crystal, symmetry, case, method, remark, V/N [A^3/atom], experimental value
NiGeO2, P1, at 2 GPa, r²SCAN, -, 11.1, -
orthorhombic MoPd2, "Immm, orthorhombic", -, EAM (force field), -, 15.8, -
monoclinic C18H8N4O2, "C2/m, monoclinic", at 2 GPa, SevenNet-0+D3(BJ) (machine-learned potential), doubtful: it relaxed to a cell whose proportions differ from the given one's by over 8%, 8.5, "C18H8N4O2 (C2/m) at ambient pressure: volume = 10.04 Å³/atom (296 K, diffraction)"
La4RuAg3, Pmm2, -, r²SCAN, -, 27.5, -
trigonal NbTi2Si3C6, "P3m1, trigonal", -, PET-OMat-S (machine-learned potential), -, 12.1, -
rhombohedral NbSnPtS6, "R3, rhombohedral", -, optB88-vdW, -, 21.8, -
hexagonal Mo4InAlC2, "P-6m2, hexagonal", -, PET-OMat-S (machine-learned potential), -, 14.1, -
tetragonal Sc4O3, "I4/mmm, tetragonal", -, WC, -, 12.6, -